Simulation summary

According to PET-OMAD-S (machine-learned potential), HfSi5Ge5C (space group Cm) has a lowest Γ-point phonon frequency excluding acoustic modes (imaginary reported as negative) of 58.74 cm^-1.

At the DFT-PBEsol level, CrFeTe2 (space group P-3m1, #164) shows a cell volume per atom of 18.5 Å³ per atom.

At the DFT-PBEsol level, Ga5AlN6 (space group P3m1, #156) ([11-20] axis strained uniaxially by +0.5%) shows a reciprocal of the direction-averaged inverse hole effective mass of 0.531 m_0, an E_strained − E_unstrained of 0.254 meV per atom and a σ_uniaxial (tensile > 0) of 1.494 GPa.

At the DFT (LDA) level, Sc2GaAlO6 (space group P-6m2) (-3% biaxial strain in the (0001) plane) shows a cell volume per atom of 10.1 Å³ per atom.

At the DFT-PBE level, InGa2N2As (space group I-4m2) shows an enthalpy of formation of -0.02 eV/atom.

Experimentally, VN (Fm-3m) has a volume of 8.82 Å³/atom (293 K, diffraction). At the DFT-PBEsol level, VN (vanadium nitride) (space group P-62m, #189) shows a cell volume per atom of 9.1 Å³ per atom.

According to DFT-r2SCAN, BaSrTi2O6 (BST50) (space group P4/mmm, #123) ([100] axis strained uniaxially by -1.2%) (remark: doubtful) has a reciprocal of the direction-averaged inverse hole effective mass of 1.180 m_0.

Experiment gives PdCu (Pm-3m) at ambient pressure a volume of 13.34 Å³/atom (diffraction). According to DFT-r2SCAN, B2 PdCu (space group Pm-3m) (at 6 GPa) has a cell volume per atom of 12.9 Å³ per atom.